First-principles data

With DFT (PBEsol), we obtain for a (001) thin film of NiO (around 8 angstroms thick, outermost nickel swapped out for zinc) a net magnetic moment of 0.5 μB per atom.
With DFT (PBE), we obtain for the (001) surface of ferrite (Fe) (14.2 Å thick film) a net magnetic moment of 2.4 μB per atom.
Calculations on a 2D form of HfVSe$_{4}$ (P2/m, #10) (1 ML) with DFT (PBEsol) yield a net magnetic moment of 0.2 μB per atom.
Calculations on the (001) surface of CrGeTe$_{2}$ (Pnnm, #58) (4.0 Å thick film) with DFT (PBEsol) yield a net magnetic moment of 1.0 μB per atom.
Calculations on the (100) surface of MnGaGe (P4/nmm, #129) (9.9 Å thick film) with DFT (PBE) yield a net magnetic moment of 0.8 μB per atom.
Calculations on Li$_{2}$MnO$_{2}$F (Cc, #9) with DFT (PBEsol) yield a net magnetic moment of 0.7 μB per atom.
With RPBE, we obtain for TaFe (Pm$\bar{3}$m, #221) a net magnetic moment of 0.5 μB per atom.
With DFT (PBE), we obtain for the (101) surface of tetrataenite (NiFe) (10.1 Å thick film) a net magnetic moment of 1.6 μB per atom.
With DFT-LDA, we obtain for MnVO$_{3}$ (R3c, #161) a net magnetic moment of 1.2 μB per atom.
Calculations on the (10$\bar{1}$0) surface of FeBC (P6$_{3}$mc, #186) (7.1 Å thick film) with DFT-LDA yield a net magnetic moment of 0.8 μB per atom.
Calculations on the (0001) surface of Co3Ga (P63/mmc) (8.1 Å film) with WC yield a net magnetic moment of 1.1 μB per atom.
With DFT (PBE), we obtain for Mn$_{3}$Sn (P6$_{3}$/mmc, #194) a net magnetic moment of 1.3 μB per atom.
Calculations on the (100) surface of LiCoPO$_{4}$ (I$\bar{4}$, #82) (9.5 Å thick film) with DFT (PBEsol) yield a net magnetic moment of 0.4 μB per atom.
With DFT (PBE), we obtain for fct PtFe a net magnetic moment of 1.6 μB per atom. Experiment gives it a net moment of 1.7 μB/atom.
Calculations on CoRh (P4/mmm, #123) with DFT-LDA yield a net magnetic moment of 0.9 μB per atom.
Calculations on Co4GeSi3 (Amm2) with DFT-LDA yield a net magnetic moment of 0.1 μB per atom.
Calculations on the (110) surface of Heusler FeCo$_{2}$Si (3.9 Å thick film) with DFT (PBE) yield a net magnetic moment of 1.2 μB per atom.
Calculations on 1T-CrTe2 (P-3m1) with rev-vdW-DF2 yield a net magnetic moment of 0.8 μB per atom. Measurements on it find a saturation moment per atom of 0.7 μB (magnetisation).
Calculations on a (100) thin film of VO$_{2}$ (around 11 angstroms thick, outermost oxygen swapped out for selenium) with RPBE yield a net magnetic moment of 0.3 μB per atom.
With DFT (PBEsol), we obtain for MnFeTi4O8 (F-43m) a net magnetic moment of 0.5 μB per atom.
Calculations on the (0001) surface of VGe2 (P6222) (8.8 Å film) with DFT (PBEsol) yield a net magnetic moment of 0.3 μB per atom.
Calculations on the (110) surface of CsCl-type NiMn (4.1 Å thick film) with r2SCAN meta-GGA yield a net magnetic moment of 2.4 μB per atom.
Calculations on CaCo$_{2}$As$_{2}$ (I4/mmm, #139) with r2SCAN meta-GGA yield a net magnetic moment of 0.3 μB per atom.
With WC, we obtain for the (100) surface of MnP (Pnma, #62) (7.7 Å thick film) a net magnetic moment of 0.8 μB per atom.